At the LDA level, ordered Hf<sub>0.25</sub>Zr<sub>0.25</sub>Ti<sub>0.5</sub>Si<sub>2</sub> (Cm, monoclinic) (remark: doubtful: it includes the strain energy of another functional's geometry) shows a mixing energy relative to ZrTiSi<sub>4</sub> and HfTiSi<sub>4</sub> in the Amm2 structure of 0.021 meV per atom.
According to r2SCAN, a slab model of the (110) surface of SrCa<sub>2</sub>F<sub>6</sub> (about 10 Å thick ({111} on the underlying cubic axes), with Br for the outermost F) has a calculated minimum direct energy gap of 4.678 eV.
According to SevenNet-l3i5 (machine-learned potential), the (10-10) face of ordered Hf<sub>0.5</sub>Zr<sub>0.5</sub>C (R-3m, rhombohedral) (4.7 Å film) has a surface energy per unit area of 3.51 J/m2.
At the PBE level, BiRuO3 (R3c) shows a cell parameter a of 5.796 angstrom and a unit-cell edge length c of 12.73 angstrom.
According to LDA, the (11-20) surface of WMoN2 (P3m1) (8.7 Å film) has an average nearest-neighbour interatomic distance of 1.964 angstrom, a distance between the top and bottom atomic planes of the slab of 7.531 angstrom and a shortest nearest-neighbor distance of 1.906 angstrom.
At the PBE+D3(BJ) level, AlB<sub>3</sub>N<sub>2</sub>P<sub>2</sub> (Cm, monoclinic) shows a mean spacing of neighbouring layers of 6.053 angstrom.
According to PBE, neutral interstitial Zr (Zr<sub>i</sub>) in monoclinic ZrO<sub>2</sub> (P2<sub>1</sub>/c, monoclinic) (24-atom cell) has a largest atomic shift in the host crystal of 0.527 angstrom.
At the PBEsol level, MgCd3O4 (Pm-3m) shows an atomic volume of 12.4 Å³/atom.
At the PBEsol level, neutral interstitial H (H<sub>i</sub>) in BaTiO<sub>3</sub> (Pm, monoclinic) (30-atom cell) (remark: doubtful: the cells may differ in a second way, such as a distortion that only some of them made, so their differences needn't come from the stated change) shows a calculated largest energy gap near the Fermi level of 1.959 eV. Measurements on undoped BaTiO3 (perovskite) find a band gap of 3.4 eV (thermal gap (electron-hole ionisation enthalpy), extrapolated to 0 K).
At the MACE-MPA-0 (machine-learned potential) level, LiAlO<sub>2</sub> (P4<sub>1</sub>2<sub>1</sub>2, tetragonal) shows an atomic volume of 10.9 Å³/atom. Experimentally, it has a volume of 10.52 Å³/atom (diffraction).
According to PBE+D3, 2H-SnS<sub>2</sub> has an atomic volume of 23.3 Å³/atom.
At the HSE06@PBE level, the (11-20) face of ordered ZnS<sub>0.5</sub>Se<sub>0.5</sub> (P3m1, trigonal) (3.9 Å film) shows an electron affinity χ of 2.88 eV.